First-principles data

- Li4SrSb2 (R-3m, rhombohedral): SCAN0 computed smallest direct gap 2.938 eV
- MgNaAgSnS4 (I-4, tetragonal), +2.4% uniaxial deformation along [001], cell otherwise fixed: DD-RSH-CAM computed smallest direct gap 3.324 eV
- stannite Cu2ZnSiTe4: HISS+SOC computed smallest direct gap 1.298 eV; vs lab value: band gap = 1.47 eV (stannite, 300 K, direct)
- GaPO4 (I-4, tetragonal), +1.5% strain applied along the [110] axis: LDA computed smallest direct gap 4.875 eV; vs lab value: unstrained GaPO4 (P3121): band gap = 7.1 eV
- ordered Ga0.5Al0.5As0.5Sb0.5 (R3m, rhombohedral), (0001) plane strained biaxially by -1%: HSE06 computed smallest direct gap 0.241 eV
- MgC2 (P42/mnm), +1% biaxial strain in the (001) plane, other dimensions held: M06-2X computed smallest direct gap 6.797 eV
- BeLi2SnS4 (I-4): PBEsol computed smallest direct gap 2.487 eV
- Ba2CaF6 (Immm, orthorhombic), using the Ba2PbF6 cell parameters: r²SCAN computed smallest direct gap 7.066 eV
- InAl2NP2 (Imm2, orthorhombic), at 8 GPa: r2SCAN+rVV10 computed smallest direct gap 1.563 eV
- Cu2HgSnS2Se2 (Fmm2, orthorhombic): HLE17 computed smallest direct gap 0.212 eV
- RaSrSTe (R3m, rhombohedral), using the BaSrSTe cell parameters: DD-PBE0 computed smallest direct gap 3.276 eV
- K3F2Br (Immm, orthorhombic): r²SCAN computed smallest direct gap 5.311 eV
- InAl5PAs5 (Pmm2, orthorhombic), at 8 GPa: HSE06 computed smallest direct gap 1.925 eV
- Sr2Ag2PAs (P-6m2), at 3 GPa: HSE06 computed smallest direct gap 0.775 eV
- Ag2ZnO4 (I41/a), on the lattice of Ag2CdO4: HISS computed smallest direct gap 2.577 eV
- Ba3Sc2Cu2O5S2 (I4/mmm): vdW-DF-C09 computed smallest direct gap 1.896 eV; vs lab value: band gap = 3.27 eV (powder, diffuse reflectance)